Simulation summary

The point defect Bi$_\text{S}$ in ordered CdS$_{0.25}$Se$_{0.25}$Te$_{0.5}$ (I$\bar{4}$2m) (substitution level 1/4) was studied in r²SCAN, where its calculated widest gap in the density of states around E$_{F}$ equals 0.476 eV and its calculated HOMO-LUMO gap equals 0.000 eV.
Within PBEsol0, VHfF$_{6}$ (Fm$\bar{3}$m) is found to have a calculated widest gap in the density of states around E$_{F}$ of 4.666 eV, a calculated HOMO-LUMO gap of 4.666 eV and a maximum atom-resolved spin moment of 2.446 μ_B.
Within r²SCAN, dimagnesium titanate (Mg$_{2}$TiO$_{4}$) (Pbam) is found to have a calculated widest gap in the density of states around E$_{F}$ of 3.018 eV and a calculated HOMO-LUMO gap of 3.018 eV.
Within HSE, the point defect Sb$_\text{Sc}$ in Sc$_{4}$C$_{3}$ (I$\bar{4}$3d) (substitution level 1/16) is found to have a calculated widest gap in the density of states around E$_{F}$ of 1.336 eV and a calculated HOMO-LUMO gap of 1.336 eV.
AgNCO (P2$_{1}$/m) was studied in r2SCAN+rVV10, where its calculated widest gap in the density of states around E$_{F}$ equals 3.310 eV and its calculated HOMO-LUMO gap equals 3.310 eV.
In experiments on MoO3 (Pnma), the band gap is 2.8 eV (powder, diffuse reflectance). beta′-MoO3 (P21/c) was studied in DD-r2SCANH, where its calculated widest gap in the density of states around E$_{F}$ equals 2.916 eV and its calculated HOMO-LUMO gap equals 2.916 eV.
CdHgC4N4Se4 (P1) was studied in DFT-LDA, where its calculated widest gap in the density of states around E$_{F}$ equals 2.269 eV and its calculated HOMO-LUMO gap equals 2.269 eV.
The neutral point defect V$_\text{As}$ (site 5 of 8) in ordered In$_{0.125}$Ga$_{0.625}$Al$_{0.25}$As (R3m) (48 atoms/cell) was studied in r²SCAN (remark: doubtful), where its calculated widest gap in the density of states around E$_{F}$ equals 0.372 eV.